DFT results

SnNiCu₂ in No. 40 | GGA-PBE | calculated E_gap 0.0 eV
Ga₅P₃As₂ in No. 160 | PET-MAD-S 1.6 (machine-learned potential) | formation enthalpy -0.5 eV atom⁻¹
Ga₂Al₃In₃As₈ in No. 6 | GGA-PBEsol (remark: doubtful: it includes the strain energy of another functional's geometry) | formation enthalpy -0.3 eV atom⁻¹
Ir₃Li in No. 44, (100) face, thickness t = 8.0 Å | PET-OMat-S (machine-learned potential) | surface energy 2.5 J/m2
B1 rubidium chloride, (001) face, thickness t = 9.8 Å | PBE+D3(BJ) | electron affinity (EA) 1.2 eV; vs expt.: RbCl (Fm-3m): electron affinity 0.5 eV (film, photoelectric yield with synchrotron radiation)
NbTiCN in No. 123 | PET-OMat-S (machine-learned potential) | arithmetic mean of the Voigt and Reuss shear moduli 150.6 GPa | aggregate Young's modulus Y (VRH) 381.8 GPa | elastic constant C11 476.2 GPa | elastic constant C12 209.5 GPa | elastic constant C13 136.3 GPa | elastic constant C33 548.1 GPa; vs expt.: NbTiCN (alloy, Fm-3m): Young's modulus 460 GPa (sound velocity)
wurtzite zinc(II) selenide, (101̄0) face, thickness t = 6.9 Å | GGA-PBE | electron affinity (EA) 3.7 eV; vs expt.: ZnSe (F-43m): electron affinity 4.09 eV (300 K)
aluminum nitride, thin (001)-oriented layer, thickness: approx. 10 Å | GGA-PBEsol | length of lattice vector a 2.867 Å | average nearest-neighbour interatomic distance 2.012 Å | geometric thickness (center to center of the outermost atoms) 8.162 Å
bismuth, thin (112̄0)-oriented layer, roughly 12 Å in thickness, outermost Bi sites occupied by Sb | HSEsol (remark: doubtful: the step to a band edge, which was taken from another method's bands, may not hold here) | electron affinity (EA) 4.8 eV
CoNiSi4, (100) film, about 8 Å thick ({110} on the underlying cubic axes), with Pt for the outermost Co | GGA-PBEsol | vacuum work function 4.9 eV
Ag₂AuTi in No. 123, (110) face, thickness t = 4.8 Å | GGA-PBEsol | average nearest-neighbour interatomic distance 2.780 Å | vertical distance between the film's topmost and bottommost nuclei 2.857 Å | shortest interatomic distance 2.761 Å
Li2CN2 in I4/mmm, (100) surface, 3.7 Å film | GGA-PBE | VBM depth below vacuum 4.9 eV
potassium zirconate in No. 62, point defect Ba_{K}, 1 in every 8 substituted | r²SCAN | length of lattice vector a 5.886 Å | cell length b 10.50 Å | cell length c 7.053 Å | average distance from the dopant site to its 6 nearest neighbors 2.754 Å | relative variation of the volume per atom 1.751 %
w-BN in P63mc, (11-20) surface, 3.8 Å film | GGA-PBE | surface energy 2.5 J/m2
trigonal tellurium, (101̄1) face, thickness t = 15.8 Å | rSCAN | calculated E_gap 0.0 eV; vs expt.: Te (P3121): band gap 0.34 eV (at 10 K, by optical absorption, on a single crystal)
indium monotelluride in No. 160, two-dimensional (2D) nanosheet, number of layers: 2 | r2SCAN+D3(BJ) (remark: doubtful) | VBM depth below vacuum 5.3 eV
In₄TeSe₂S in No. 6, two-dimensional (2D) nanosheet, number of layers: 2 | PBE0@PBE (remark: doubtful) | VBM depth below vacuum 6.3 eV
WTa₂S₆, two-dimensional (2D) nanosheet | GGA-PBE | N(E) within ~0.4 eV of EF 0.498 states/eV per atom
tetragonal WSi2 in I4/mmm, (110) surface, 15.9 Å film | r2SCAN+SOC (remark: doubtful: it includes the strain energy of another functional's geometry) | surface energy 2.4 J/m2
Zr₂HfCN₂ in No. 71, (010) face, thickness t = 4.6 Å | PET-MAD-S 1.6 (machine-learned potential) | surface energy 1.8 J/m2
SnZrSe₂S₂ in No. 10 | PBE+D3(BJ) | formation enthalpy -0.9 eV atom⁻¹
TaSiC₂ in No. 156, point defect B_{Si}, 25% B doping | SCAN | N(E) within ~0.4 eV of EF 0.348 states/eV per atom
AlSb, (11-20) film, about 11 Å thick, with As for the outermost Sb | LDA | calculated E_gap 1.2 eV
CuCoGeSi in No. 31 | GGA-PBE | length of lattice vector a 3.279 Å | cell length b 5.572 Å | cell length c 5.827 Å | crystal density 6.963 g/cm3 | average nearest-neighbour interatomic distance 2.335 Å | shortest interatomic distance 2.287 Å
HfSiC₂ in No. 160, (112̄0) face, thickness t = 8.3 Å | HSE06@PBE | calculated minimum vertical band gap 1.583 eV
Sc₂OSeTe in No. 160, (112̄0) face, thickness t = 5.5 Å | GGA-PBEsol | surface energy 0.6 J/m2
Al₃GaAs₄ in No. 9 | GGA-PBEsol | length of lattice vector a 13.91 Å | cell length b 8.029 Å | cell length c 6.953 Å | crystal density 4.087 g/cm3 | average nearest-neighbour interatomic distance 2.457 Å | β (conventional cell) 109.5 deg
anhydrite (calcium sulphate) in No. 63, (001) face, thickness t = 7.0 Å | r²SCAN | electron affinity (EA) 1.2 eV
Cu₂Co in No. 225 | GGA-PBEsol | N(E) within ~0.2 eV of EF 1.732 states/eV per atom | spin polarization near EF -79.20 % | largest single-site spin moment (m_max) 1.549 Bohr magnetons
β-gallium(III) nitride, (110) face, thickness t = 15.9 Å | HSE06@PBE | calculated E_gap 2.8 eV; vs expt.: bulk GaN (zincblende, F-43m): band gap 3.24 eV (300 K, direct)
In₂Hg, thin (100)-oriented layer, thickness: approx. 9 Å | vdW-DF-cx | vacuum work function 3.6 eV
In2Ga2As3Sb in R3m, Si substituting for Ga (site 2 of 2), 1 in 8 | MACE-MPA-0 (machine-learned potential) | substitution energy E_sub 1.1 eV